First-principles data

With PET-OMat-S (machine-learned potential), we obtain for TaWIr6 (space group P-6m2) a bulk modulus of 328 GPa.

As measured, PbWO4 (I41/a) has a volume of 14.91 Å³/atom (1 K, diffraction). Calculations on tetragonal lead tungsten oxide (started as C2/c) with GGA-PBEsol yield a volume of 15 Å³/atom.

With BEEF-vdW, we obtain for Sn2Pb3S2Te3 (space group Cm) an energy of formation of -0.4 eV/atom.

With HSE06 hybrid DFT, we obtain for Rb2PdCuCl6 (space group Fm-3m) a density of states within about 0.4 eV of the Fermi level of 0.209 states/eV per atom and a highest zone-centre vibration of the computed cell of 264.6 cm⁻¹.

Calculations on As2O2Se (space group I4/mmm) with DFT-LDA yield a volume of 14 Å³/atom.

Calculations on BaPtZn2Ge (space group I4mm) with r2SCAN+SOC yield a density of states within about 0.2 eV of the Fermi level of 0.380 states/eV per atom.

Calculations on Hg2Mg4SeTe5 (space group P3m1) with GGA-PBEsol yield a lowest optical phonon at the zone centre (negative if imaginary) of 15.22 cm⁻¹.

Calculations on TaIr2In (space group Fm-3m) with r2SCAN meta-GGA yield a volume of 17 Å³/atom.

With r2SCAN meta-GGA, we obtain for Nb5Ga (space group P2/m) (-1.5% uniaxial strain along [100]) a longest distance from Nb to its first shell of neighbours of 3.463 Å.

Calculations on Ag3TaS2Te2 (space group C2) with HSE06 hybrid DFT yield a calculated band gap of 1.3 eV.

With vdW-DF3-opt2, we obtain for Pd2AgGa (space group P4/mmm) a density of states within about 0.4 eV of the Fermi level of 0.300 states/eV per atom.

With HSE06+D3(BJ), we obtain for Ti4SnGeAs2Te4 (space group I-42m) (at 4.5 GPa) a density of states within about 0.4 eV of the Fermi level of 0.293 states/eV per atom.